First-principles data

[HISS] Ag2BeI4 in I-42m, No. 121: theoretical min. direct gap = 4.045 eV, harmonic mean of the directional hole effective masses = 0.611 m_0
[hybrid DFT (HSE06)] AlGa5P4As2 in Cm, No. 8, (010) facet, 17.5 Å film: theoretical min. direct gap = 2.094 eV
[r²SCAN-L] LiLa2O3H in Immm: theoretical min. direct gap = 2.893 eV
[rMS-RPBEl] WSSe in Pnma, sheet, 2 layers: theoretical min. direct gap = 1.686 eV [experimental value: WSSe (alloy, P63/mmc): optical gap 1.77 eV (1 layer, micro-photoluminescence peak)]
[hybrid DFT (HSE06)] Al2PAs in Pca21, No. 29, (100) facet, 13.6 Å film: theoretical min. direct gap = 2.057 eV
[DFT-PBEsol] Pb5Se2Te3 in I4/mmm, No. 139: theoretical min. direct gap = 0.336 eV
[DFT (LDA)] AlInS2 in C2/m, No. 12, (110) facet, 10.1 Å film: theoretical min. direct gap = 0.482 eV
[hybrid DFT (HSE06)] AgNiSe3 in C2/m, No. 12, (010) facet, 5.8 Å film (remark: doubtful): theoretical min. direct gap = 0.575 eV
[hybrid DFT (HSE06)] AlSc5N6 in Cmmm, No. 65, (010) facet, 6.6 Å film: theoretical min. direct gap = 1.616 eV
[hybrid DFT (HSE06)] Pb3Se2Te in P-3m1, No. 164, (10-10) facet, 11.4 Å film: theoretical min. direct gap = 1.325 eV
[DFT-PBEsol] AlYN2 in Pna21, No. 33, (010) facet, 10.5 Å film: theoretical min. direct gap = 2.123 eV
[HSE03] ZnLiCl3 in Cmc21, No. 36, isolated sheet, 1 layer: theoretical min. direct gap = 6.029 eV
[hybrid DFT (HSE06)] Ca2SrN2 in P-3m1, No. 164, (11-20) facet, 9.8 Å film: theoretical min. direct gap = 1.343 eV
[DFT-PBEsol] HgCdS2, slab model of the (100) surface, about 10 Å thick ({110} on the underlying cubic axes), with Se for the outermost S: theoretical min. direct gap = 0.818 eV
[DFT-PBEsol] YWN3 in Ama2, (100) surface, 3.7 Å film: theoretical min. direct gap = 1.316 eV
[HISS+SOC] Li2BaGeO4 in I-42m: theoretical min. direct gap = 6.551 eV, harmonic mean of the directional hole effective masses = 1.371 m_0
[DFT (LDA)] orthorhombic calcium titanium trioxide: theoretical min. direct gap = 2.311 eV [experimental value: smallest direct gap 3.5 eV (orthorhombic perovskite, Gamma-Gamma, approximate)]
[HSE12s] cesium calcium tribromide (CsCaBr3) in Cmcm, No. 63, (100) facet, 4.3 Å film: theoretical min. direct gap = 5.431 eV
[hybrid DFT (HSE06)] CdHg4SSe4 in I-4m2, (100) surface, 6.4 Å film: theoretical min. direct gap = 1.572 eV
[HISS] Zn2HgSe2Te in P3m1, No. 156, (11-20) facet, 6.3 Å film: theoretical min. direct gap = 2.447 eV
[DFT-PBEsol] RbCaSb, (100) film, about 11 Å thick, with Mg for the outermost Ca: theoretical min. direct gap = 1.037 eV
[HSE03] Y2Ge3N4O3, slab model of the (100) surface, about 8 Å thick (on the ordered crystal's own axes), with As for the outermost N: theoretical min. direct gap = 0.957 eV
[HSE12+SOC] Ba2PI in R-3m, No. 166, (11-20) facet, 4.7 Å film: theoretical min. direct gap = 2.199 eV
[HSE06+D3] SnZrSSe3 in Pm, No. 6: theoretical min. direct gap = 1.680 eV
[HSE03] Sn2HfSiO8 in Immm, No. 71, (010) facet, 9.8 Å film: theoretical min. direct gap = 2.441 eV
[DFT-PBEsol] NbNaKOF5 in P4/nmm, No. 129, (100) facet, 11.9 Å film: theoretical min. direct gap = 4.287 eV
[HISS+SOC] ZnCd2S2Te in Cm, No. 8, (010) facet, 6.2 Å film: theoretical min. direct gap = 2.987 eV
[hybrid DFT (HSE06)] AgYSSe in P21, No. 4, (001) facet, 13.0 Å film: theoretical min. direct gap = 2.488 eV
[hybrid DFT (HSE06)] Ga2In3PAs4 in Cm, No. 8, (010) facet, 6.2 Å film: theoretical min. direct gap = 1.399 eV
[HSEsol] HgScRbBr6 in P312, No. 149, (11-20) facet, 3.5 Å film: theoretical min. direct gap = 4.288 eV
[optB86b-vdW] In2SeS in Imm2, No. 44, isolated sheet, 2 layers: theoretical min. direct gap = 1.246 eV
[hybrid DFT (HSE06)] AlBa2SiP in P21/m, No. 11, (010) facet, 17.3 Å film: theoretical min. direct gap = 0.765 eV